At the rVV10 level, Li₂HfCl₆ (R-3, no. 148) shows an average volume per atom of 22 Å³ per atom.

According to PET-MAD-S 1.6 (machine-learned potential), AgCu₃Al₃ (R3m, no. 160) has an average volume per atom of 14 Å³ per atom.

According to r2SCAN+rVV10, NiAg₇Al₈ (Pm-3m, no. 221) has an average volume per atom of 15 Å³ per atom.

According to CAM-B3LYP, Pb₄Sn₄Se₂Te₃S₃ (C2/m, no. 12) has an average volume per atom of 31 Å³ per atom.

At the HSE06 hybrid DFT level, Ba₃Sr₅Ca₂Zn₂ (Imm2, no. 44) shows an average volume per atom of 48 Å³ per atom.

At the r2SCAN meta-GGA level, Sc₅SbTe₄ (I4/m, no. 87) shows an average volume per atom of 26 Å³ per atom.

At the DFT (PBEsol) level, Pb₅GeSe₆ (P-62m, no. 189) shows an average volume per atom of 27 Å³ per atom.

According to DFT (PBEsol), Ru₅Ni₂ (R-3m, no. 166) has an average volume per atom of 13 Å³ per atom.

At the EAM (force field) level, Ta6Fe7 (R-3m) shows an average volume per atom of 14 Å³ per atom.

At the SevenNet-l3i5 (machine-learned potential) level, Zr₄PtIn₂Ga (I4/mmm, no. 139) (remark: doubtful: it relaxed to a cell whose proportions differ from the given one's by over 8%) shows an average volume per atom of 21 Å³ per atom.

At the r2SCAN meta-GGA level, Ca₂Pt₂GaSn₃ (Cm, no. 8) shows an average volume per atom of 22 Å³ per atom.

According to SevenNet-0 (machine-learned potential), PtPd₃ (P-6m2, no. 187) has an average volume per atom of 16 Å³ per atom.

At the DFT (PBEsol) level, Ti₅Cu (Cmmm, no. 65) shows an average volume per atom of 16 Å³ per atom.

At the SCAN+rVV10 level, Ga₂SiGeO₆ (P31m, no. 157) shows an average volume per atom of 12 Å³ per atom.

At the r2SCAN meta-GGA level, Sc₂S (P4/nmm, no. 129) shows an average volume per atom of 21 Å³ per atom.

According to DFT (PBEsol), wurtzite AlAs has an average volume per atom of 23 Å³ per atom. Experiment gives AlAs (F-43m) a volume of 22.67 Å³/atom (diffraction).